| formula | space group | system | theory | result | measured |
|---|---|---|---|---|---|
| PdCs2As2 | Cmcm, no. 63 | - | r2SCAN+rVV10 | mean atomic volume 31.6 Å3/atom | - |
| OsPb2I6 | P21/c, no. 14 | - | r2SCAN+rVV10 | mean atomic volume 34.1 Å3/atom | - |
| Zn3In2S6 | P3m1 | - | r2SCAN+rVV10 | mean atomic volume 21.3 Å3/atom | volume = 22.29 Å³/atom (diffraction) |
| Sc2PdIn | Fm-3m | - | PBE | formation energy from the elements -0.61 eV atom⁻¹ | - |
| Lu3TeS2Br3 | P21/m | gap: HSE06, wavelength: 589, thickness: 500 | r2SCAN+D4 with independent particles and HSE06's gap, at long wavelengths | static refractive index in the independent-particle approximation 2.23; static birefringence Δn (IPA) 0.185 | - |
| OsKCs2O6 | Pmn21, no. 31 | - | r²SCAN | mean atomic volume 18.7 Å3/atom | - |
| IrBrF5 | P-1, no. 2 | - | r²SCAN | largest atomic magnetic moment 1.06 μ_B; magnetic polarization J 0.00 T | - |
| gamma-manganese monoselenide | - | - | r2SCAN+rVV10 | spin polarisation of the current along its most favourable direction 0.0 %; maximum altermagnetic spin splitting 0.00 eV; mean altermagnetic spin-splitting energy ⟨ΔE⟩ 0.000 eV; E(lowest non-altermagnetic order) − E(lowest altermagnetic order) -38.7 meV per magnetic atom | - |
| pilsenite (Bi4Te3) | R-3m | - | PBE | mean atomic volume 35.8 Å3/atom | volume = 34.22 Å³/atom (diffraction) |
| TiMn2Si6 | C222 | - | PBE | calculated VBM–CBM gap 0.14 eV | - |
| GeS2 | I-42d | - | r²SCAN | mean atomic volume 24.2 Å3/atom | volume = 22.88 Å³/atom (diffraction) |
| SiBCP | R3m, no. 160 | - | PBE | mean atomic volume 11.2 Å3/atom | - |
| LaGaO3 (lanthanum gallium oxide) | Imma, no. 74 | - | r2SCAN+rVV10 | crystallographic density Dx 7.29 g cm⁻³; E_coh per atom 6.21 eV atom⁻¹ | LaGaO3 (perovskite, Pnma): density = 7.208 g/cm³ (from unit-cell volume) |
| GaCsF3 | Fm-3m, no. 225 | - | r²SCAN | mean atomic volume 17.9 Å3/atom | - |
| Zn2CuTi | Fm-3m, no. 225 | - | r²SCAN | formation energy from the elements -0.14 eV atom⁻¹ | - |
| Ta2Hf4O13 | P-1, no. 2 | - | HSE06 | formation energy from the elements -3.35 eV atom⁻¹ | - |